Simulation summary

- In<sub>2</sub>SeS (P-3m1), two-dimensional crystal, N = 3 layers: DFT-LDA (remark: doubtful) ionisation energy 5.9 eV
- B1 ZnO, (001) facet, 10.7 Å slab: DFT (PBEsol) ionisation energy 5.2 eV [experimental value: ZnO (P63mc): ionisation energy = 7.92 eV]
- Y<sub>3</sub>Sc<sub>2</sub>InN<sub>6</sub>, (010) slab, t<sub>film</sub> ≈ 7 Å, surface ∥ parent {110}_tet: r2SCAN meta-GGA ionisation energy 3.4 eV
- Ga<sub>2</sub>AlSbAs<sub>2</sub> (P3m1), (11-20) facet, 8.2 Å slab: HSE06 hybrid DFT ionisation energy 5.3 eV
- rock salt KCl (Fm-3m), (110) facet, 8.8 Å slab: rSCAN ionisation energy 6.1 eV [experimental value: KCl (Fm-3m): ionisation energy = 8.6 eV (slow-electron absorption)]
- (100)-oriented Mg3SSeTe surface (Imm2, orthorhombic), 10.7 Å film: r2SCAN meta-GGA ionisation energy 5.7 eV
- ScAlN2 (Pmmn), (010) surface, 4.4 Å film: DFT-LDA ionisation energy 4.2 eV
- GaSBr (Pmmn), two-dimensional crystal, N = 2 layers: PBE+D3(BJ) ionisation energy 6.4 eV
- diamond cubic Si (Fd-3m), (001) facet, 8.2 Å slab, dangling bonds saturated with H: WC ionisation energy 5.1 eV
- ZnS2 (Pa-3), (001) surface, 12.0 Å film: DFT-LDA ionisation energy 5.4 eV
- HfSnS<sub>2</sub>Se<sub>2</sub>, two-dimensional crystal: LAK (remark: doubtful) ionisation energy 6.2 eV
- In<sub>4</sub>Ga<sub>2</sub>Se<sub>3</sub>S<sub>3</sub>, two-dimensional crystal: DFT (PBEsol) ionisation energy 6.1 eV